Calculated properties

crystal & space group & system & measured & method & remark & result \\
\hline
Cs$_2$AgTaTe$_4$ (cesium silver tantalum telluride) & Fddd & (013) facet & - & r²SCAN+rVV10 & - & E$_{surf}$ 0.24 J/m2 \\
Sr-Mg-Ag compound SrMg$_2$Ag$_4$ & I4/mmm & - & - & r²SCAN+rVV10 & - & formation energy from the elements -0.21 eV/atom \\
Mn5Si3-type pentatitanium trisilicide & - & sulfur at an interstitial site ($\mathrm{S_{i}}$) & - & r²SCAN & - & binding energy of a single interstitial S atom 3.29 eV; relaxation volume of one S interstitial 9.0 Å^3; change in total cell magnetisation on addition of one sulfur atom 0.00 Bohr magnetons \\
wurtz-stannite Ag$_2$CdSiS$_4$ & - & - & band gap 2.56 eV (powder, diffuse reflectance) & QSGW & - & minimum direct band gap (QSGW) 2.99 eV \\
CuHg$_2$GaTe$_4$ (copper mercury gallium telluride) & I-4 & - & - & r²SCAN & - & formation energy from the elements -0.27 eV/atom \\
Zr-Rh-Pd-Ga compound Zr$_7$RhPd$_{16}$Ga$_8$ & Fm-3m & non-spin-polarized & - & r²SCAN & - & calculated bandgap energy 0.00 eV \\
ordered Mg$_{0.5}$Cd$_{0.5}$Se & P-4m2 & - & - & r²SCAN+rVV10 & - & effective hole mass m$_h$* along the direction of smallest mass 0.92 m₀; highest hole effective mass in any crystal direction 1.14 m₀; depth of the highest opposite-spin valence state below the valence band maximum 0.00 eV; energy separation between the highest and second-highest valence bands at the VBM k-point 0.00 eV \\
ordered Ga$_{0.5}$Al$_{0.5}$Bi & I-42d & - & - & r²SCAN+rVV10 & - & magnetic moment 0.00 μB/atom \\
Sc-Ni-Al compound Sc$_2$NiAl$_8$ & P4/mmm & - & - & r²SCAN & - & ρ 3.35 g/cc; decomposition energy ΔE$_d$ (compound minus competing phases) 4 meV atom⁻¹; cohesive energy per atom 4.27 eV/atom; D(E$_F$) 0.28 per eV per atom \\
VCr$_2$Si$_6$ (vanadium chromium silicide) & C222 & (100) facet & - & r²SCAN & - & E$_{surf}$ 2.02 J/m2 \\
Ca$_3$Al$_8$MoO$_{16}$ (calcium aluminum molybdenum oxide) & P1 & - & - & r²SCAN & the magnetic order is undecided & magnetic moment 0.14 μB/atom \\
wurtzite magnesium sulphide & - & - & MgS (Fm-3m): formation enthalpy -351.6 kJ/mol (298 K) & r²SCAN+rVV10 & - & formation energy from the elements -1.66 eV/atom \\
Rh-Pt compound RhPt$_2$ & Immm & (012) facet & - & r²SCAN & - & E$_{surf}$ 1.99 J/m2 \\
FeCo$_2$B (iron cobalt boride) & Pnma & helium at an interstitial site ($\mathrm{He_{i}}$) & - & r²SCAN & - & binding energy of a single interstitial He atom -4.65 eV; relaxation volume of one He interstitial 8.1 Å^3; change in total cell magnetisation on addition of one helium atom 0.15 Bohr magnetons \\
Zr3Si2 & P4/mbm & (210) surface & - & r²SCAN+rVV10 & - & E$_{surf}$ 2.46 J/m2 \\
K2ReF8 & Pnma & - & - & HSE06 & - & calculated direct band gap 4.17 eV; calculated fundamental gap including spin–orbit effects 3.18 eV \\
Ca8AlCr7F40 & P-1 & - & - & r²SCAN+U & the magnetic order is undecided & magnetic moment 0.05 μB/atom \\
Pt-In compound PtIn & P6$_3$/mmc & - & - & revTPSS & - & ρ 12.92 g/cc; D(E$_F$) 0.30 per eV per atom \\
Ca4AuZn3 & P4/mmm & - & - & RPBE & relaxed again to a volume 8% larger than its try's & ΔE_N (RPBE) -0.52 eV \\
GdRu$_2$Si (gadolinium ruthenium silicide) & Cmcm & - & - & r²SCAN, for its lowest face & - & surface energy 1.68 J/m2; electron work function 4.05 eV \\
AgMg$_2$GaS$_4$ (silver magnesium gallium sulfide) & I-42m & - & - & r²SCAN+rVV10 & - & elastic shear modulus 20 GPa; modulus of elasticity in tension 55 GPa \\
tetragonal double perovskite Sr$_2$GaSbO$_6$ & - & - & - & the study of doping limits (r²SCAN, against HSE06's band edges) & - & depth of the n-type pinning level below the bottom of the conduction band -0.20 eV; p-type pinning level E$_{pin}$ − E$_{VBM}$ 1.50 eV \\
dimagnesium diborate (Mg$_2$B$_2$O$_5$) & P-1 & - & - & r²SCAN & - & magnetic moment 0.00 μB/atom \\
YBiO$_4$ (yttrium bismuth oxide) & P2/c & - & - & r²SCAN & - & atomic volume 13.2 A^3/atom \\